First-principles data

crystal & space group & case & method & remark & result & measured \\
\hline
FeCsBO3 & P212121 & - & PBE+U & - & V/N 16.2 Å³/atom & - \\
CdK2Se2O6 & R-3m & - & r²SCAN & - & theoretical minimum direct band gap 4.621 eV & - \\
ordered Sn0.25Ge0.5Si0.25O2 & C2 & +3% biaxial strain in the (100) plane & GGA-PBEsol & - & d_max from Ge to its first coordination shell 1.759 Å; strain perpendicular to the (100) plane -1.380 % & - \\
PdCo intermetallic & P-3m1 & - & DFT-LDA & - & magnetization M 1.04 Bohr magnetons per atom & PdCo (phase not stated): saturation moment per atom = 1.16 μB \\
ordered Ba0.5Sr0.5HfO3 & I-42m & +2% biaxial strain in the (110) plane, other dimensions held & GGA-PBE & - & theoretical minimum direct band gap 3.807 eV & - \\
InB3N4 & P-43m & - & GFN1-xTB (tight binding) & - & hole eff. mass (directional harmonic avg.) 1.076 m_0; VRH shear modulus G 123.6 GPa; E_VRH 318.2 GPa; c11 382.3 GPa; c12 182.7 GPa & - \\
ordered In0.75Ga0.25Sb & Cm & - & GGA-PBEsol & - & bulk elastic modulus 44 GPa & - \\
ordered In0.5Ga0.5ClBr & C2/m & -1% biaxial strain in the (100) plane & rev-vdW-DF2 & - & d_max from In to its first coordination shell 3.755 Å; strain perpendicular to the (100) plane 1.032 % & - \\
Al2GaNP2 & I-4m2 & - & GGA-PBE & - & me* 0.11 m_0 & - \\
lithium sulfide (LiS) & P-62m & - & HSE06@PBE & - & theoretical energy gap 1.08 eV & - \\
manganese zinc sulfide (MnZn4S5) & P63mc & - & GGA-PBE & - & ΔHf -0.75 eV/atom & - \\
Fe & Fm-3m & - & r²SCAN & doubtful & magnetization M 2.82 Bohr magnetons per atom & Fe (Im-3m): saturation moment per atom = 2.2 μB (bulk) \\
Nb2O5 & P2/m & - & r²SCAN & - & V/N 13.8 Å³/atom & Nb2O5 (C2/c): volume = 11.91 Å³/atom (diffraction) \\
TiS2 & P-3m1 & +3% biaxial strain in the (0001) plane, other dimensions held & GFN1-xTB (tight binding) & doubtful: it relaxed to a cell whose proportions differ from the given one's by over 8% & lowest zone-center optical phonon frequency (negative if imaginary) 204.4 cm-1 & - \\
Ge2InTaO6 & P4/mmm & - & MACE-MPA-0 (machine-learned potential) & - & ΔHf -1.62 eV/atom & - \\
Mo4HgPb intermetallic & C2/m & at 3 GPa & GGA-PBEsol & - & d_max from Hg to its first coordination shell 3.306 Å; relative volume variation -1.584 % & - \\